Computed values

* CrSiTe3 [R-3], +2.4% uniaxial strain along [1-100]: r2SCAN+D3(BJ) (remark: without LO-TO splitting) highest Γ-point phonon frequency 517 cm^-1 [lab value: unstrained CrSiTe3 (R-3): highest zone-centre phonon 518.4 cm⁻¹ (single crystal, high-resolution Raman)]
* AlCoMn2 [F-43m, No. 216], +3% biaxial strain in the (110) plane: DFT (PBEsol) (remark: doubtful; without LO-TO splitting) highest Γ-point phonon frequency 376 cm^-1
* yttrium indium oxide (YInO3) [Pna21, No. 33]: MACE-MPA-0 (machine-learned potential) (remark: without LO-TO splitting) highest Γ-point phonon frequency 565 cm^-1 [lab value: YInO3 (P63cm): highest zone-centre phonon 611 cm⁻¹ (powder, 295 K, Raman)]
* VInSbF6 [P3]: rVV10 (remark: without LO-TO splitting) highest Γ-point phonon frequency 392 cm^-1
* Hg3BeS4 [I-42m, No. 121]: PET-OMat-S+D3(BJ) (machine-learned potential) (remark: without LO-TO splitting) highest Γ-point phonon frequency 512 cm^-1
* YAl2 [P6/mmm]: DFT-LDA (remark: without LO-TO splitting) highest Γ-point phonon frequency 372 cm^-1
* SiBr4 [I-42m]: HSE06+D3 (remark: without LO-TO splitting) highest Γ-point phonon frequency 478 cm^-1
* Ru3Si [Fm-3m, No. 225]: HSE06 hybrid DFT (remark: without LO-TO splitting) highest Γ-point phonon frequency 249 cm^-1